DFT results

Within DFT (r2SCAN), a sheet of SnGeSe2 is found to have a computed bandgap energy of 1.1 eV.
CaHfO2F2 (R3m) was studied in HSE06@PBE, where its computed bandgap energy equals 6.5 eV.
Within HSE06+D3(BJ), tetragonal KZnBi (100) (P4/nmm) (4.7 Å thick film) is found to have a computed bandgap energy of 0.5 eV.
Within DFT (PBEsol), BPSO3 (P1) is found to have a computed bandgap energy of 4.8 eV.
Within DFT-LDA, the (010) surface of TaWMo (Fmm2) (6.9 Å film) is found to have a computed bandgap energy of 0.0 eV.
A (11-20)-oriented film of ZnSe (approximately 8 Å thick) was studied in hybrid DFT (HSE06), where its computed bandgap energy equals 3.1 eV.
trigonal Ga2AlAs3 (11-20) (P3m1) (8.1 Å thick film) was studied in PBE+D3(BJ), where its computed bandgap energy equals 1.1 eV.
Within PBEsol+SOC, an atomically thin sheet of Ga2PBr is found to have a computed bandgap energy of 0.0 eV.
Within hybrid DFT (HSE06), an atomically thin sheet of Mo4SeS3Te4 is found to have a computed bandgap energy of 1.6 eV.
Experimentally, GaP (P63mc) has a band gap of 2.19 eV (nanostructure, film, 10 K, photoluminescence excitation). Within GLLB-SC, wurtzite GaP (11-20) (5.7 Å thick film) is found to have a computed bandgap energy of 2.1 eV.
Within DFT (PBEsol), rhombohedral KNbS3 (R3m) is found to have a computed bandgap energy of 0.2 eV.
In the lab, Ta2O5 (phase not stated) shows a band gap of 4.0 eV (n-type). Ta2O5 (Cmmm) was studied in DFT (PBE), where its computed bandgap energy equals 2.2 eV.
Within DFT (PBEsol), orthorhombic In2AlAsSb2 (Imm2) is found to have a computed bandgap energy of 0.0 eV.
Within HSE06@PBE, rhombohedral Ca2HfZrS6 (R3) is found to have a computed bandgap energy of 2.7 eV.
In the lab, bulk LiInTe2 (tetragonal, I-42d) shows a band gap of 1.5 eV (direct). trigonal LiInTe2 (11-20) (P3m1) (11.3 Å thick film) was studied in hybrid DFT (HSE06), where its computed bandgap energy equals 1.7 eV.
Within HSE06@PBE, trigonal Cd2SSe (11-20) (P3m1) (8.4 Å thick film) is found to have a computed bandgap energy of 2.6 eV.